DFT-PBE gives HfZrN2 (P4/mmm, #123) (lattice fixed to that of HfTiN2) a DOS within ~0.2 eV of E_F of 0.276 states/eV per atom, a mean magnitude of the group velocity on the Fermi surface of 11.08 10⁵ m/s, a polycrystalline shear modulus in the Voigt-Reuss-Hill approximation of 201.6 GPa, a Hill Young's modulus E_H of 516.2 GPa, an elastic stiffness coefficient c11 of 651.1 GPa and an elastic stiffness coefficient c12 of 371.6 GPa.
DFT-PBEsol gives PdNiSi2 (Pmn21) a cell parameter a of 3.388 angstrom, a lattice constant b of 5.369 angstrom, a c-axis length of 5.828 angstrom, a D_calc of 6.932 g/cc, an average distance from each atom to its closest neighbor of 2.333 angstrom and a minimum first-shell coordination distance d_min of Si of 2.332 angstrom.
DFT-PBE gives InBNP (P3m1, #156) ((0001) plane strained biaxially by -2.4%) an E_strained − E_unstrained of 15.70 meV/atom and a mean in-plane stress (negative in compression) of -7.625 GPa.
PET-MAD-S 1.6 (machine-learned potential) gives SrSiS2F2 (Pmn21) (remark: doubtful: it includes the strain energy of another functional's geometry) a ΔE_f of -2.20 eV/atom.
DFT-PBE predicts that In3Ge2 (C2/m) has a mean atomic volume of 24.2 Å³ per atom.
MACE-MPA-0 (machine-learned potential) predicts that HgMgC2O6 (R-3, #148) has a mean atomic volume of 11.0 Å³ per atom.
Stillinger-Weber (force field) gives a two-dimensional structure of WTe2 (tungsten ditelluride) (ε_yy = +1.6%, other strain components zero, y in-plane and ⊥ shortest lattice vector) an E_strained − E_unstrained of 2.510 meV/atom and a σ_2D (uniaxial, tensile positive) of 1.351 N/m.
AM05 gives HfGeO4 (hafnium germanate) (P-4m2, #115) a CBM effective mass of 0.24 m₀.
DFT-PBE gives GeSi3 (P-4m2) a polycrystalline shear modulus in the Voigt-Reuss-Hill approximation of 59.13 GPa, a Hill Young's modulus E_H of 142.8 GPa, an elastic stiffness coefficient c11 of 168.0 GPa, an elastic stiffness coefficient c12 of 25.62 GPa and an elastic stiffness coefficient c13 of 51.27 GPa.
PBE+D3(BJ) gives In2AlAs3 (I-4m2) a mean atomic volume of 26.3 Å³ per atom.
MACE-MPA-0 (machine-learned potential) gives Fe2GeSi (P-6m2, #187) ((0001) plane strained biaxially by +3%) an E_strained − E_unstrained of 23.48 meV/atom and a mean in-plane stress (negative in compression) of 8.376 GPa.
DFT-PBEsol gives PtSi5C5Sn (P3m1, #156) a DOS within ~0.4 eV of E_F of 0.121 states/eV per atom.
WC gives MoReS3Se (P-6m2) (remark: doubtful: it includes the strain energy of another functional's geometry) a ΔE_f of -0.61 eV/atom.
DFT-r2SCAN predicts that β-tin nitride (remark: doubtful: it includes the strain energy of another functional's geometry) has a ΔE_f of 0.22 eV/atom.
DFT-PBEsol gives SbAl3PAs3 (Pm) (remark: without LO-TO splitting) an ω_max(Γ) of 395 cm⁻¹.
DFT-PBE predicts that FeCoNi (I4mm, #107) ((100) plane strained biaxially by +2%) has a DOS within ~0.2 eV of E_F of 1.099 states/eV per atom, a mean magnitude of the group velocity on the Fermi surface of 2.615 10⁵ m/s, a spin polarization near the Fermi level of -70.66 %, a largest single-site spin moment (m_max) of 2.660 μ_B, an E_strained − E_unstrained of 7.475 meV/atom and a mean in-plane stress (negative in compression) of 5.993 GPa.
DFT-HSE06 gives 2H-tin disulfide a calculated smallest direct gap of 2.678 eV. As measured, it has a smallest direct gap of 2.88 eV (CdI2 type, single crystal, forbidden direct transitions, optical absorption).
DFT-r2SCAN predicts that KSnO3 (P4mm, #99) (sheared by +5.4% between the [100] and [001] axes) has a DOS within ~0.2 eV of E_F of 0.992 states/eV per atom, an E_strained − E_unstrained of 3.819 meV/atom and a shear stress of 1.370 GPa.
DFT-PBEsol gives SrBiO2I (Cmcm) (-1% biaxial strain in the (010) plane) a mean atomic volume of 22.3 Å³ per atom. In experiments on unstrained SrBiO2I (Cmcm), the volume is 22.80 Å³/atom (diffraction).
DFT-PBEsol gives 2H-silicon carbide (P63mc, #186) (-1.5% [11-20] uniaxial strain) a directionally averaged hole effective mass (harmonic mean) of 0.695 m₀, an E_strained − E_unstrained of 3.578 meV/atom and a σ_uniaxial (tensile > 0) of -7.399 GPa. When unstrained SiC (phase not stated) is measured, the hole mass is 1 m_e (mean value).
PET-MAD-S 1.6 (machine-learned potential) gives CuIn3As2Se2 (P-4m2, #115) (-1.5% [110] uniaxial strain) a mean atomic volume of 26.3 Å³ per atom.
PBE+D3(BJ) predicts that Pb2Zn3P2O2 (I4/mmm, #139) (-3.6% [100] uniaxial strain) has a c-axis length of 18.27 angstrom, a D_calc of 7.976 g/cc, an average distance from each atom to its closest neighbor of 2.319 angstrom, a minimum first-shell coordination distance d_min of Pb of 2.570 angstrom, a longest Pb–neighbour distance in the first coordination sphere of 2.649 angstrom and a ⟨ε_⊥⟩ of 1.397 %.
DFT-PBE gives Sn5Si6 (C2/c) a mean atomic volume of 22.7 Å³ per atom.
DFT-PBEsol gives ReMn5Pt2 (Amm2) (-0.8% uniaxial strain along [001]) (remark: doubtful) a DOS within ~0.2 eV of E_F of 0.546 states/eV per atom.